Calculated properties

[r2SCAN] TlInF6 (R-3): V/N = 15.1 Å³ per atom
[PBEsol] ordered NbMn₂Ge₀.₅Si₀.₅ (P4/mmm, no. 123): V/N = 12.7 Å³ per atom
[SevenNet-l3i5 (machine-learned potential)] LaPtSbO₆ (P312, no. 149), (101̄0)-plane biaxial strain: -1.6%: V/N = 14.1 Å³ per atom
[r2SCAN] La₈IrRuZn₆ (Cmmm, no. 65), under an applied pressure of 1 GPa: V/N = 24.9 Å³ per atom
[PET-OMat-S (machine-learned potential)] Pb₂SnSTeSe (Cmcm, no. 63): V/N = 30.6 Å³ per atom
[r2SCAN] FeRh₂Se₄ (P1̄, no. 2): V/N = 19.1 Å³ per atom
[r2SCAN] PuS (P63/mmc), started as NiAs type: V/N = 23.4 Å³ per atom [experiment: PuS (Fm-3m): volume 21.21 Å³/atom (diffraction)]
[r2SCAN] Ga6Al2P5Sb3 (R3m): V/N = 23.5 Å³ per atom
[LAK] RbKNaAuF₆ (F4̄3m, no. 216): V/N = 15.9 Å³ per atom
[HSE06] NaAg₃HfTe₄ (P4̄3m, no. 215): V/N = 33.1 Å³ per atom
[vdW-DF-C09] Cs4HClBr2 (P2/m): V/N = 41.0 Å³ per atom
[HSE06] tetragonal scheelite LuNbO₄, (001)-plane biaxial strain: +2.4%: V/N = 12.4 Å³ per atom
[rev-vdW-DF2] β-InSe, (0001)-plane biaxial strain: -1%: V/N = 29.7 Å³ per atom
[r²SCAN+D3(BJ)] C₂ClNO (P1̄, no. 2), under an applied pressure of 1 GPa: V/N = 15.5 Å³ per atom
[HSE06+D3] La₄HF₃Cl₈ (Imm2, no. 44): V/N = 24.2 Å³ per atom
[PBEsol] Ni3Ag2IrCu9 (Cm): V/N = 12.2 Å³ per atom
[AM05] CuAlBr₄ (I4̄, no. 82): V/N = 30.1 Å³ per atom [experiment: CuAlBr4 (P-42c): volume 29.04 Å³/atom (293 K, diffraction)]
[PET-OMAD-S (machine-learned potential)] ordered Mg₀.₅Zn₀.₅SnTe₂ (Pmm2, no. 25): V/N = 34.2 Å³ per atom
[LDA] InGaMgO₄ (R3m, no. 160), (0001)-plane biaxial strain: +1.6%: V/N = 11.5 Å³ per atom
[r2SCAN] In₂Cu (P3̄m1, no. 164): V/N = 21.1 Å³ per atom
[PET-OMat-S (machine-learned potential)] YMnC (P4₂/mmc, no. 131) (remark: not the ground state): V/N = 16.2 Å³ per atom
[PBEsol] LaAlSiO (P6₃mc, no. 186), under an applied pressure of 2.5 GPa: V/N = 18.8 Å³ per atom
[r2SCAN] Ge₆SSe₂Te₃ (C2/m, no. 12): V/N = 23.9 Å³ per atom
[PBEsol] GaNi₆Si (P4/mmm, no. 123): V/N = 10.7 Å³ per atom
[PBEsol] La4Ti3O12 (R-3), at 3 GPa: V/N = 11.9 Å³ per atom [experiment: La4Ti3O12 (R-3) at ambient pressure: volume 12.33 Å³/atom (diffraction)]
[MEAM (force field)] L10 CoPt, (001)-plane biaxial strain: -1.5%: V/N = 13.4 Å³ per atom [experiment: unstrained CoPt (P4/mmm): volume 13.34 Å³/atom (diffraction)]
[EAM (force field)] Ag₇Ni (C2/m, no. 12): V/N = 16.5 Å³ per atom
[PBEsol] KYSiSe₂S₂ (P2₁, no. 4): V/N = 25.7 Å³ per atom
[r2SCAN] Hf₃Ge₂ (P4/mbm, no. 127), under an applied pressure of 5 GPa: V/N = 18.1 Å³ per atom
[r2SCAN] As₂Ir₂O₇ (Fd3̄m, no. 227): V/N = 11.1 Å³ per atom
[r2SCAN] Ti3MoAl2 (Cmmm), -3% biaxial strain in the (100) plane: V/N = 15.3 Å³ per atom
[PBEsol] cubic double perovskite Sr₂AlSbO₆: V/N = 11.7 Å³ per atom